First-principles data

With r2SCAN, we obtain for a neutral missing bismuth atom ($\mathrm{V_{Bi}}$) in trigonal potassium bismuth sulfide (P-3m1) (36-atom cell) (remark: doubtful: the moment doesn't fit the electron count, so bands are partly filled on this k-mesh) a theoretical widest band gap in the vicinity of the Fermi level of 1.627 eV and a theoretical electronic gap between occupied and empty levels of 0.000 eV. As measured, KBiS2 (R-3m) has an optical gap of 1.55 eV (at room temperature, by diffuse reflectance, on a powder).
With HSE06, we obtain for a neutral missing oxygen atom ($\mathrm{V_{O}}$) in rhombohedral Ca$_{2}$LaTaO$_{6}$ (R-3) (30-atom cell) a theoretical widest band gap in the vicinity of the Fermi level of 3.545 eV and a theoretical electronic gap between occupied and empty levels of 1.464 eV.
Calculations on wurtzite indium arsenide (P6$_{3}$mc) with HSE06 yield a theoretical widest band gap in the vicinity of the Fermi level of 0.521 eV and a theoretical electronic gap between occupied and empty levels of 0.521 eV. Experiment gives InAs (wurtzite, P63mc) a band gap of 0.48 eV (nanostructure, 10 K, polarized photocurrent spectroscopy).
With HSE06, we obtain for Ag substituting for Nb in fergusonite LaNbO4 (C2/c) (1 in 4) a theoretical widest band gap in the vicinity of the Fermi level of 2.614 eV and a theoretical electronic gap between occupied and empty levels of 2.262 eV. When undoped LaNbO4 (monoclinic fergusonite, C2/c) is measured, the band gap is 4.35 eV (powder, UV-vis diffuse reflectance).
Calculations on a substitutional oxygen impurity at the nitrogen site ($\mathrm{O_{N}}$) in orthorhombic nickel carbodiimide (Cmcm) (1 in 16) with HSE06 (remark: doubtful) yield a theoretical widest band gap in the vicinity of the Fermi level of 0.870 eV.
With r²SCAN+D3(BJ), we obtain for a substitutional bismuth impurity at the magnesium site ($\mathrm{Bi_{Mg}}$) in orthorhombic MgLaNO (Pca2$_{1}$) (1 in 8) a theoretical widest band gap in the vicinity of the Fermi level of 1.466 eV and a theoretical electronic gap between occupied and empty levels of 0.000 eV.
With CAM-B3LYP, we obtain for Y substituting for In in In2Si2O7 (C2/m) (1 in 8) a theoretical widest band gap in the vicinity of the Fermi level of 8.209 eV and a theoretical electronic gap between occupied and empty levels of 8.209 eV.
Calculations on 8H-zinc sulfide (P6$_{3}$mc) with HSE06 yield a theoretical widest band gap in the vicinity of the Fermi level of 3.413 eV and a theoretical electronic gap between occupied and empty levels of 3.413 eV. Experimentally, ZnS (P63mc) has a band gap of 3.83 eV (8H).
With HSE06, we obtain for S substituting for As in Ba4AsSe2Cl (P2/m) (1 in 4) a theoretical widest band gap in the vicinity of the Fermi level of 1.025 eV and a theoretical electronic gap between occupied and empty levels of 0.000 eV.
Calculations on N substituting for O (site 1 of 3) in V3O7 (Pmmn) (1 in 28) with HSE06+D3(BJ) (remark: doubtful) yield a theoretical widest band gap in the vicinity of the Fermi level of 1.816 eV.
Calculations on a substitutional aluminum impurity at the silicon site ($\mathrm{Al_{Si}}$) in monoclinic calcium strontium orthosilicate (P2$_{1}$/m) (1 in 4) with vdW-DF2 yield a theoretical widest band gap in the vicinity of the Fermi level of 4.160 eV and a theoretical electronic gap between occupied and empty levels of 0.408 eV.
With HISS, we obtain for O substituting for F in Rb2ZrF6 (P-3m1) (1 in 18) a theoretical widest band gap in the vicinity of the Fermi level of 5.196 eV, a theoretical electronic gap between occupied and empty levels of 5.196 eV, a total magnetic moment per cell of 1 μB and a highest spin magnetic moment among all atomic sites of 0.871 μB.